In the lab, Au4Fe (alloy, Fm-3m) shows a saturation moment per atom of 0.52 μB (saturation magnetisation at 5 K). At the HISS level, Au₄Fe (space group I4/mmm) shows a magnetic moment of 0.69 Bohr magnetons per atom.

According to HISS, P substituting for C (site 1 of 4) in Ge7Si5C4 (space group P1) (1 in 8) has a D(E) averaged from about 0.4 eV below to about 0.4 eV above E_F of 0.104 states/eV per atom.